DFT results

compound & symmetry & method & remark & result & observed \\
\hline
CuP$_{15}$ & P$\bar{1}$, #2 & r²SCAN+rVV10 & - & mean Bader basin volume (Cu) 15.3 Å³; mean Bader basin volume (P) 19.9 Å³ & - \\
Sc$_{4}$Ag$_{3}$Ga & P4/mmm, #123 & DFT (r2SCAN) & - & bulk modulus 88 GPa & - \\
Sc6GaBi2 & P-62m & DFT (r2SCAN) & - & quadrupole coupling size (Bi) 32.4 MHz; highest NQR line (Bi) 5.40 MHz & - \\
La$_{2}$Al$_{2}$Si & Cmcm, #63 & DFT (r2SCAN) & metallic, and in good metals electrons carry most of the heat & bulk over shear modulus 1.44; longitudinal sound speed 5.31 km/s; transverse sound speed 3.19 km/s; mean sound speed 3.53 km/s; Debye temperature 356 K; minimum lattice thermal conductivity 0.75 W/(m K) & - \\
La$_{2}$AlCrS$_{6}$ & P2$_{1}$/c, #14 & DFT (r2SCAN) & - & other spins edge below the valence band top 0.01 eV; other spins edge above the conduction band bottom 0.70 eV & - \\
C12H8CdN8S2 & P-1 & r²SCAN+rVV10 & - & electron effective mass 5.60 electron masses & - \\
Sr$_{4}$P$_{2}$Te & Fd$\bar{3}$m, #227 & r²SCAN+rVV10 & - & formation energy -1.4 eV per atom & - \\
CsHgAsS$_{3}$ & P2$_{1}$/c, #14 & r²SCAN+rVV10 & - & volume 29 Å³ per atom & volume = 29.06 Å³/atom (296 K, diffraction) \\
BaCa$_{2}$Pd & Cmcm, #63 & DFT (r2SCAN) & - & reflectance (450 nm) 47 %; reflectance (550 nm) 57 %; reflectance (633 nm) 60 %; reflectance (650 nm) 60 % & - \\
CaHf(SO4)3 & R3c & r²SCAN+SOC & - & valence spin splitting 0.00 meV; conduction spin splitting 0.00 meV & - \\
C$_{10}$H$_{9}$BrClNO$_{2}$ & P2$_{1}$, #4 & r²SCAN+rVV10 & - & bulk over shear modulus 2.15; longitudinal sound speed 3.64 km/s; transverse sound speed 1.95 km/s; mean sound speed 2.18 km/s; Debye temperature 298 K; minimum lattice thermal conductivity 0.88 W/(m K) & - \\
NaSbCl2F4 & P42/m, tetragonal & DFT (r2SCAN) & - & electron effective mass 0.95 electron masses & - \\